crystal & space group & case & experiment & theory & remark & result \\
\hline
Ti$_2$NF$_2$Br & Pmmm, orthorhombic & - & - & SevenNet-l3i5 (machine-learned potential) & - & ΔE$_f$ -2.16 eV atom⁻¹ \\
hcp Re & P6$_3$/mmc, hexagonal & substitutional Mo (Mo$_{Re}$), 1 of 36 replaced & - & DFT-PBEsol & - & energy of substitution 0.51 eV \\
SnO & Pmn2$_1$, orthorhombic & free-standing 2D crystal, 3-layer & SnO (P4/nmm): optical gap 4.2 eV (nanostructure, 1 layer, electron energy-loss onset) & PBE0@PBE & - & theoretical band gap E$_g$ 3.22 eV \\
chalcopyrite ZnSiP$_2$ & - & (110) slab, thickness t = 9.5 Å & - & DFT-r2SCAN & - & surface formation energy 0.98 J/m² \\
ordered Hf$_{0.25}$Zr$_{0.25}$Ti$_{0.5}$O$_2$ & Pm, monoclinic & Ti-site Sb (Sb$_{Ti}$) (site 2 of 2), 1 of 4 replaced & - & SCAN & - & total magnetic moment per cell 1 μB; largest on-site spin moment 0.240 μB \\
AlGaO3 & R3c & neutral Ga vacancy, 40-atom cell, from the pure elements & - & DFT-PBE & - & E$_f$ 8.44 eV \\
La$_2$Ni$_2$Pd$_2$Zn$_3$Ge$_3$ & P$\bar{3}$m1, trigonal & - & - & DFT-r2SCAN & - & density of electronic states g(E) within roughly 0.4 eV on either side of the Fermi level 0.466 states/eV per atom \\
MgCdO2 & P4/mmm & - & - & DFT-PBEsol & doubtful & enthalpy of mixing ΔH$_{mix}$ from the Fm$\bar{3}$m end members CdO and MgO 137.7 meV per atom \\
YRu$_2$Si$_2$ & I4/mmm, tetragonal & Y-site Hf (Hf$_{Y}$), 1 of 5 replaced & - & DFT-PBE & - & density of electronic states g(E) within roughly 0.4 eV on either side of the Fermi level 0.459 states/eV per atom \\
rhombohedral Sb & R-3m & (0001) surface, 11.1 Å film & - & DFT (LDA) & doubtful & density of electronic states g(E) within roughly 0.2 eV on either side of the Fermi level 0.064 states/eV per atom \\
Cd$_2$ZnTe$_3$ & P3m1, trigonal & - & - & DFT-PBEsol & - & unit cell dimension a 4.473 Å; unit cell dimension c 11.01 Å \\
ZnCl$_2$ & R$\bar{3}$m, rhombohedral & free-standing 2D crystal, 4-layer & - & rev-vdW-DF2 & - & mean nearest-neighbour distance 2.473 Å; thickness between the outermost atoms 20.23 Å; average spacing between adjacent layers 5.826 Å \\
ordered GaTe$_{0.25}$Se$_{0.375}$S$_{0.375}$ & P3m1, trigonal & - & - & PBE+D3 & doubtful: it includes the strain energy of another functional's geometry & enthalpy of mixing ΔH$_{mix}$ from the P3m1 end members Ga$_4$TeSe$_3$ and Ga$_4$TeS$_3$ 5.437 meV per atom \\
γ-MoC & P-6m2 & - & formation enthalpy -8.4 kJ/mol (simple hexagonal, 298 K) & DFT-PBE & - & ΔE$_f$ -0.19 eV atom⁻¹ \\
NaLi2Sb & P63mc & - & - & GW (G0W0 from PBE) & - & theoretical band gap E$_g$ 1.42 eV \\
Ga2AlP2As & P3m1 & - & - & B3LYP & - & theoretical widest gap in the density of states around E$_F$ 2.780 eV; theoretical energy gap between occupied and unoccupied states 2.780 eV \\